Au₂Mn (space group I4/mmm, No. 139) by hybrid DFT (HSE06) → lowest optical phonon at the zone centre (negative if imaginary) 97.76 cm⁻¹
AlInBeTe₃Se (space group P1, No. 1) by rVV10 (remark: doubtful: it includes the strain energy of another functional's geometry) → energy of mixing from BeInAlSe4 and BeInAlTe4 in the I-4 structure 9.890 meV/atom
AlB₄N₅ (space group Imm2, No. 44) by GFN1-xTB (tight binding) → transverse speed of sound in a polycrystal 8.101 km/s, elastic Debye temperature 1400 K
Ta3W (space group Pm-3n) by DFT (r2SCAN) → volume 17.8 Å³/atom
CuSn₂O₂Cl₂ (space group C2/m, No. 12) by r2SCAN+rVV10 → largest spin moment on one atom 0.640 μB
NiCoGe₂Si₂ (space group R3̄m, No. 166) by DFT (r2SCAN) → formation energy -0.23 eV/atom
zinc-blende lithium iodide by SCAN+rVV10 → volume 31.8 Å³/atom; vs lab value: LiI (Fm-3m): volume 27.00 Å³/atom (diffraction)
In₂Al₂PAsSb₂ (space group Cm, No. 8), -1.5% uniaxial strain along [100], other dimensions held by hybrid DFT (HSE06) (remark: without LO-TO splitting) → highest zone-center phonon frequency 366 cm-1
ScSeF (space group Cmcm) by DFT (PBEsol) → density 4.441 g/cm³, mean distance to the nearest neighbour 2.282 Å, lattice constant a 5.253 Å, lattice constant b 10.70 Å, lattice constant c 3.802 Å, mean distance from the Sc site to its 3 nearest neighbours 2.148 Å
Mo3S2SeTe3 (space group Cm) by SCAN+rVV10 → mean electron effective mass 0.58 m_e
TaTiRu6 (space group P4/mmm) by DFT (PBEsol) → phonon-limited resistivity at 300 K 21.8 μΩ cm
Tl2BaSn2Te4 (space group C2/m) by DFT (r2SCAN) → shortest distance from Ba to its first shell of neighbours 3.438 Å, longest distance from Ba to its first shell of neighbours 3.498 Å
SnGeSTe (space group R3m, No. 160), +2.4% biaxial strain in the (0001) plane by DFT (PBEsol) → strain normal to the (0001) plane -2.600 %
NaN3 (space group P4/mmm) by SevenNet-l3i5+D3(BJ) (machine-learned potential) → formation energy -0.18 eV/atom; vs lab value: NaN3 (R-3m): formation enthalpy 21.7 kJ/mol (298.15 K)
Al₂InScN₄ (space group P4̄m2, No. 115) by DFT (LDA) → hole mass (harmonic mean over directions) 0.986 m_e
CdSiGeO₅ (space group C2/c, No. 15) by hybrid DFT (HSE06) → mean distance from the Si site to its 6 nearest neighbours 1.797 Å
ZnAgF₃ (space group Pm3̄m, No. 221) by DFT (r2SCAN) → density 6.044 g/cm³, mean distance to the nearest neighbour 2.157 Å, lattice constant a 3.984 Å, mean distance from the Ag site to its 12 nearest neighbours 2.817 Å; vs lab value: a = 3.89 Å (diffraction)
Sn₂CdBaSe₄ (space group C2/m, No. 12), on the lattice of PbCdSn2Se4 by DFT (r2SCAN) → mean distance to the nearest neighbour 2.842 Å, mean distance from the Ba site to its 6 nearest neighbours 3.164 Å
Ti₆Zr₃CN₂ (space group C2/m, No. 12), +2.4% biaxial strain in the (001) plane by DFT (LDA) → volume 15.0 Å³/atom
Zn₂Sc (space group P6/mmm, No. 191), -2% biaxial strain in the (0001) plane by DFT (r2SCAN) → density of states within about 0.2 eV of the Fermi level 0.558 states/eV per atom, mean Fermi velocity 5.402 10⁵ m/s, energy relative to the unstrained cell 9.159 meV/atom, mean in-plane stress, positive in tension -4.561 GPa
HfCoCuSi2 (space group I-4m2) by AM05 → density of states within about 0.2 eV of the Fermi level 0.649 states/eV per atom
La₂AsS (space group P4/mmm, No. 123) by SevenNet-0 (machine-learned potential) (remark: without LO-TO splitting) → highest zone-center phonon frequency 208 cm-1
La3YGePTe2 (space group Pm) by DFT (PBEsol) → formation energy -1.45 eV/atom
Fe2Pd3Zn (space group P4/mmm) by DFT (LDA) → density of states within about 0.4 eV of the Fermi level 0.708 states/eV per atom, spin polarisation near the Fermi level -55.71 %, largest spin moment on one atom 2.900 μB